Simulation summary

Within PBE, a (010)-oriented TiNbGe4 surface [Amm2] (film thickness 3.7 Å) is found to have a mean density of states in a window of roughly ±0.2 eV centred on E_F of 0.734 states/eV per atom.
Pb substituting for Ag in chalcopyrite AgGaSe2 [I-42d] (1 in 8) was studied in PBE, where its calculated largest energy gap near the Fermi level equals 0.205 eV and its calculated energy of the lowest unoccupied state relative to the highest occupied state equals 0.000 eV. Experiment gives undoped AgGaSe2 (I-42d) a band gap of 1.83 eV.
A neutral N vacancy in Ti3AlN4 [P-43m] (32-atom cell) was studied in r²SCAN, where its average nearest-neighbor outward relaxation at the defect site equals 0.011 Å and its largest atomic shift in the host crystal equals 0.121 Å.
Within PBE, a (11-20)-oriented In2NSb surface [R3m] (film thickness 7.8 Å) (remark: doubtful: it includes the strain energy of another functional's geometry) is found to have an E_surf of 0.09 J/m².
Within PBE, Na2RuO3 [C2/m] is found to have a density of 4.670 g/cm³, an average nearest-neighbor distance ⟨d_NN⟩ of 2.127 Å, a unit-cell parameter a of 5.472 Å, a b of 9.480 Å, a cell length c of 5.665 Å and a conventional unit cell angle β of 109.3 degrees.
MoSi7C8 [R3m] was studied in PET-MAD-S 1.6 (machine-learned potential), where its G_Hill equals 146.6 GPa, its Young's modulus (Voigt–Reuss–Hill average) equals 355.7 GPa, its c11 equals 427.8 GPa, its c12 equals 113.8 GPa, its c13 equals 73.86 GPa and its c33 equals 481.5 GPa.
a (100)-oriented ordered Ga0.5Al0.5 surface [C2/m] (film thickness 4.7 Å) was studied in LDA, where its electron work function equals 4.44 eV.
Co [Fm-3m] was studied in PBEsol, where its average volume per atom equals 10.4 Å^3/atom. In the lab, it shows a volume of 11.13 Å³/atom (diffraction).
a (001)-oriented ordered Hf0.5Ti0.5O2 surface [P2_1] (film thickness 5.0 Å) was studied in PBEsol, where its electron affinity equals 2.02 eV.
wurtzite AlP [P63mc] was studied in PBE, where its unit-cell parameter a equals 3.888 Å, its cell length c equals 6.382 Å, its density equals 2.304 g/cm³, its average nearest-neighbor distance ⟨d_NN⟩ equals 2.382 Å and its mean Al–neighbor distance (4 nearest neighbors) equals 2.385 Å. Measurements on AlP (cubic, F-43m) find a density of 2.4 g/cm³ (300 K).
a (100)-oriented TiTa2W3 surface [P2/m] (film thickness 8.4 Å) was studied in PBE, where its mean density of states in a window of roughly ±0.2 eV centred on E_F equals 1.134 states/eV per atom.
Within LAK, Se substituting for Te in SnGeSTe [R3m] (1 in 7) (remark: doubtful: it includes the strain energy of another functional's geometry) is found to have a substitution energy E_sub of -0.37 eV.
Within PBE, the (001) surface of CdSnO3 [Pnma] (11.0 Å film) (remark: doubtful: it includes the strain energy of another functional's geometry) is found to have an E_surf of 0.89 J/m².
A Zn substitutional on Al (Zn_Al) (6-fold site) in alumina [R3m] (1/14 substitution) was studied in SevenNet-0 (machine-learned potential), where its substitution energy E_sub equals 4.62 eV.
Within LDA, a (010)-oriented Zn2HfSnO6 surface [P2_1/c] (film thickness 10.7 Å) is found to have an ionisation energy of 6.37 eV.
Within r²SCAN, Ru3Ir5 [Amm2] is found to have a unit-cell parameter a of 4.348 Å, a b of 5.457 Å and a cell length c of 9.461 Å.